Calculated properties

crystal	space group	case	theory	calculated band gap [eV]	lab value
Ni2GaP	-	slab cut parallel to the (010) plane, roughly 8 angstroms thick, using the ordered phase's crystallographic axes	PBEsol+DMFT	0.00	-
CsGaBr4	Pnma, orthorhombic	(100) surface, 6.1 Å thin film	GW (G₀W₀@r2SCAN)	7.93	-
FeNi2	Cmcm	(001) surface, 5.2 Å film	HISS	0.00	-
IrPtSn4	P4/mmm, tetragonal	(101) surface, 11.1 Å thin film	DFT (PBEsol)	0.00	-
ordered TlGaS1.5Se0.5	Pm, monoclinic	-	HSE06 hybrid DFT	1.92	-
Rh5Zn	P4/mmm, tetragonal	(101) surface, 5.2 Å thin film	r2SCAN meta-GGA	0.00	-
RbLi2InCl6	R-3, rhombohedral	(11-20) surface, 6.4 Å thin film	HSE06 hybrid DFT	4.76	-
RhPd4Zn5	P4/mmm, tetragonal	(101) surface, 8.9 Å thin film	HSE06 hybrid DFT	0.00	-
Ta2Rh2In	I4/mmm, tetragonal	-	PBEsol+DMFT	0.00	-
SrAuIn	Pnma, orthorhombic	(100) surface, 15.3 Å thin film	HSE06 hybrid DFT	0.00	-
SrNi4In2	I4/mcm, tetragonal	-	mBEEF	0.00	-
TiMo	Pmmn	(010) surface, 4.7 Å film	DFT (PBEsol)	0.00	-
ordered W0.75Mo0.25C	P-6m2, hexagonal	(11-20) surface, 7.2 Å thin film	HSE06 hybrid DFT	0.00	-
LaIr2B2C	I4/mmm, tetragonal	-	sX-LDA	0.00	-
W2Mo	I4/mmm, tetragonal	(110) surface, 11.1 Å thin film	HSE03	0.00	-
Zn2In3	-	slab cut parallel to the (100) plane, approx. thickness 11 Å, Mg instead of the outermost In	DFT-LDA	0.00	-
ScNiSi3	Cmmm	-	HSE06 hybrid DFT	0.00	-
La2NiGaSi2	Imm2, orthorhombic	(100) surface, 4.1 Å thin film	r2SCAN meta-GGA	0.00	-
CaLa4Au5	-	slab cut parallel to the (110) plane, parent-cubic {110} orientation, thickness of about 10 Å, with replacement of the outermost calcium by strontium	HSE06 hybrid DFT	0.00	-
ordered Cd0.8Zn0.2S0.6Se0.4	Cm, monoclinic	(010) surface, 4.1 Å thin film	HSE03	2.89	-
NbTi2C3	P-3m1	-	HSE12	0.00	-
anti-PbCl2-type Rb2Te	-	-	HSE06 hybrid DFT	2.50	Rb2Te (phase not stated): band gap 3.3 eV
paramontroseite VO2	Pnma	(100) surface, 13.9 Å film	DFT (PBEsol)	0.00	bulk VO2 (monoclinic): band gap 0.7 eV (semiconducting phase below 67 C)
Sc3Te	Cmcm, orthorhombic	-	DFT (PBEsol)	0.00	-
Hf2Ru6C	Fm-3m, cubic	(111) surface, 18.3 Å thin film	HISS	0.00	-
VCr3	Cmcm, orthorhombic	(001) surface, 6.0 Å thin film	HSE06 hybrid DFT	0.00	-
α-SnSe	Pnma, orthorhombic	-	r2SCAN-L	0.75	band gap 0.9 eV (Pnma, indirect)
Ca3AgIn2	P4/mmm, tetragonal	(110) surface, 5.2 Å thin film	DFT (PBEsol)	0.00	-
Ti2NbCN2	I4mm, tetragonal	(110) surface, 4.3 Å thin film	HSE06 hybrid DFT	0.00	-
BiSb3Te6	Imm2, orthorhombic	-	HSE12s	0.00	BiSb3Te6 (alloy, R-3m): band gap 0.17 eV (FTIR absorption edge)
PbCdBr2I2	C2/m	sheet, 4 layers	r2SCAN+D3(BJ)	2.99	-
HfZr2N	Immm	(010) surface, 4.4 Å film	r2SCAN meta-GGA	0.00	-